cubic CdCsCl₃ (No. 221) by DFT (PBEsol) → formation energy per atom -1.5 eV per atom [experiment: CdCsCl3 (6-layer polytype, P63/mmc): formation enthalpy = -873 kJ/mol (powder, 298.1 K, solution calorimetry)]
InBN₂ (No. 115) by DFT (PBEsol) → formation energy per atom -0.1 eV per atom
ordered Ge₀.₇₅Si₀.₂₅ (No. 115) by DFT (PBE) → formation energy per atom 0.0 eV per atom
Ir₂CuAl intermetallic (No. 156) by r2SCAN meta-GGA → formation energy per atom -0.1 eV per atom
TiSiC2 (P-4m2) by DFT (PBEsol) → formation energy per atom -0.1 eV per atom
RbK3Cl4 (Pm-3m) by PET-OMAD-S (machine-learned potential) → formation energy per atom -2.0 eV per atom
Ga₂InPSb₂ (No. 119) by r2SCAN meta-GGA → formation energy per atom -0.2 eV per atom
Ca4Te3S (Pm-3m) by SCAN → formation energy per atom -1.9 eV per atom
C15 Al₂Y by DFT-LDA → formation energy per atom -0.6 eV per atom [experiment: formation enthalpy = -160 kJ/mol (give or take 0.026, at 298 K, by high-temperature Calvet calorimetry)]
WTaN2 (P3m1) by r2SCAN meta-GGA → formation energy per atom -0.5 eV per atom
KBa₃ intermetallic (No. 225) by optB88-vdW → formation energy per atom 0.1 eV per atom
Nb₃W₃Al₂ intermetallic (No. 155) by DFT (PBEsol) → formation energy per atom -0.1 eV per atom
TiTaNb₂ intermetallic (No. 99) by DFT (PBEsol) → formation energy per atom 0.0 eV per atom
Hg4Te3S (P-43m) by DFT (PBE) → formation energy per atom -0.2 eV per atom
NaSrSb (sodium strontium antimonide) (No. 189) by DFT (PBEsol) → formation energy per atom -0.8 eV per atom
RbYTe2 (R-3m) by DFT (PBEsol) → formation energy per atom -1.4 eV per atom
BaMg₂Sb₂ (barium magnesium antimonide) (No. 164) by r2SCAN meta-GGA (remark: doubtful: it includes the strain energy of another functional's geometry) → formation energy per atom -1.0 eV per atom
CdZn₂S₃ (cadmium zinc sulfide) (No. 119) by PET-OMat-S (machine-learned potential) → formation energy per atom -0.7 eV per atom
AlAg intermetallic (No. 156) by MACE-MPA-0 (machine-learned potential) → formation energy per atom 0.0 eV per atom
2H-SiC, started as wurtzite by PBE+D3(BJ) (remark: doubtful: it includes the strain energy of another functional's geometry) → formation energy per atom -0.4 eV per atom [experiment: SiC (cubic, beta, F-43m): formation enthalpy = -65.3 kJ/mol (298.15 K)]
Al2GaP2As (I-4m2) by DFT (PBEsol) → formation energy per atom -0.5 eV per atom
CuZnN (F-43m) by WC → formation energy per atom 0.5 eV per atom
RhPtAl2 (P4/mmm) by DFT (PBEsol) → formation energy per atom -1.0 eV per atom
Ti₂NbAl₅ intermetallic (No. 123) by r2SCAN meta-GGA → formation energy per atom -0.4 eV per atom
Au₂CuAl intermetallic (No. 119) by DFT-LDA → formation energy per atom -0.3 eV per atom
ZrHfCN (No. 123) by DFT (PBEsol) → formation energy per atom -1.5 eV per atom
GaCaGeH (No. 156) by PET-OMAD-S (machine-learned potential) → formation energy per atom -0.5 eV per atom
GaBP₂ (No. 115) by optB88-vdW → formation energy per atom -0.2 eV per atom
rock-salt ScN (No. 225) by DFT-LDA → formation energy per atom -2.3 eV per atom [experiment: formation enthalpy = -284.5 kJ/mol (single crystal, 298 K)]
HfTaNb₂C₄ (hafnium tantalum niobium carbide) (No. 123) by MACE-MPA-0 (machine-learned potential) → formation energy per atom -0.7 eV per atom
MoTa₂C₃ (molybdenum tantalum carbide) (No. 164) by PET-OMat-S (machine-learned potential) → formation energy per atom -0.4 eV per atom
Y2MgB6 (R-3m) by PET-OMAD-S (machine-learned potential) → formation energy per atom -0.4 eV per atom